Formula  Symmetry  Case  Functional  Remark  Maximum zone-center phonon frequency (no LO-TO splitting) [cm-1]  measured
tetragonal GaAl2As2Sb  I-4m2, no. 119  -  GGA-PBEsol  without LO-TO splitting  365  -
orthorhombic PtCuAl  Imm2, no. 44  -  GGA-PBEsol  without LO-TO splitting  286  -
cubic LiPbF3  Pm-3m, no. 221  on the lattice of LiBaF3  PET-MAD-S 1.6 (machine-learned potential)  without LO-TO splitting  393  -
cubic RhCuAl2  Fm-3m, no. 225  -  r²SCAN  without LO-TO splitting  315  -
rhombohedral HfTiC  R3m, no. 160  -  PET-OMat-S (machine-learned potential)  without LO-TO splitting  607  -
Cs2NaSbCl6 double perovskite  Fm-3m, no. 225  -  GGA-PBEsol  without LO-TO splitting  275  -
B2 LuAu  Pm-3m, no. 221  +3% biaxial strain in the (001) plane  GGA-PBEsol  without LO-TO splitting  82  -
hexagonal Lu  P63/mmc, no. 194  -  PET-OMAD-S (machine-learned potential)  without LO-TO splitting  112  -
B2 MgY  -  +2.4% uniaxial strain along [110], other dimensions held  CHGNet 0.3.0 (machine-learned potential)  without LO-TO splitting  163  -
rhombohedral Sc3InN4  R-3m, no. 166  -  GGA-PBEsol  without LO-TO splitting  634  -
tetragonal Al2AsSb  P-4m2, no. 115  +2% biaxial strain in the (001) plane, other dimensions held  GGA-PBEsol  without LO-TO splitting  340  -
AuCu3-type ScGa3  -  -  r²SCAN  without LO-TO splitting  256  -
scheelite-type PbMoO4  -  -  PET-OMAD-S (machine-learned potential)  without LO-TO splitting  848  highest zone-centre phonon 866 cm⁻¹ (powder, Raman)
Heusler TiPd2Al  -  -  PET-OMAD-S (machine-learned potential)  without LO-TO splitting  269  -
tetragonal TaNbMo2  P4/mmm, no. 123  -  GGA-PBEsol  without LO-TO splitting  260  -
CdZnS2  R3m  -  PET-OMAD-S (machine-learned potential)  without LO-TO splitting  322  -